DFT-r2SCAN run on SrGa2O4 (P21/c) finished: volume per atom = 14.3 Å³ per atom [experiment: volume = 14.42 Å³/atom (diffraction)]
r²SCAN+rVV10 run on N-melilite (Y2Si3O3N4) finished: net magnetization = 0.00 μ_B/atom
DFT-r2SCAN run on Na2PdO2 (Immm) finished: volume per atom = 13.4 Å³ per atom
a fit to the RPA's screening (on r²SCAN's bands) run on Ba2NF (R-3m) finished: inverse screening length μ = 1.27 Å⁻¹